Calculated properties

## Al2Ni3Ti3 in Pm, no. 6, +2% uniaxial strain along [001], other dimensions held
r²SCAN results
N(E) within ~0.2 eV of E_F: 0.833 states/eV per atom

## Ba2ZrSnO6 in Fm-3m
HSE06 results
calculated bandgap energy: 5.88 eV
measured: BaZr0.5Sn0.5O3 (alloy, Pm-3m): band gap = 4.2 eV (UV-vis diffuse reflectance at room temperature)